First-principles data

formula, symmetry, case, functional, cell volume per atom [Å3/atom], observed
KLi2AuO2, Imm2, -, DFT (PBE), 15.9, -
Cu2ZnSnSe4, Amm2, -, DFT (r2SCAN), 23.2, Cu2ZnSnSe4 (I-42m): volume 22.93 Å³/atom (diffraction)
MnFeNi, "P3m1, no. 156", -, optB88-vdW, 10.5, -
SrCaTi2O6, "Cmcm, no. 63", -, MACE-MPA-0 (machine-learned potential), 11.9, -
Pb2ZrTiO6, "Pmm2, no. 25", space group Pmm2 prior to optimization, SevenNet-l3i5+D3(BJ) (machine-learned potential), 14.0, -
Fe2PtNi, "P3m1, no. 156", -, SevenNet-0 (machine-learned potential), 12.3, -
GeSi2O6, "C222, no. 21", (010)-plane biaxial strain: +1%, rigid-ion Morse (force field), 15.0, -
VCoB3, "Cmcm, no. 63", -, DFT (PBE), 7.8, volume 7.95 Å³/atom (diffraction)
SnSi4C2Ge3, Cm, +2% biaxial strain in the (001) plane, GFN1-xTB (tight binding), 18.6, -
ordered Sn0.5Ge0.25Si0.25, "Pmm2, no. 25", (001)-plane biaxial strain: +1.5%, DFT (PBEsol), 28.0, -
GaSc3O6, R3, -, DFT (PBEsol), 11.1, -
VNbO4, "Cmmm, no. 65", (010)-plane biaxial strain: +2%, PET-OMat-S (machine-learned potential), 12.0, -
Cd6Se3TeS2, "P2, no. 3", -, PET-OMat-S (machine-learned potential), 26.2, -
ordered AlP0.5As0.5, "R3m, no. 160", (0001)-plane biaxial strain: +1%, DFT (PBE), 22.5, -
Be2TaVC2, "P-6m2, no. 187", -, DFT (PBEsol), 8.6, -
ordered SnS0.125Se0.875, "Cm, no. 8", -, rev-vdW-DF2, 26.9, -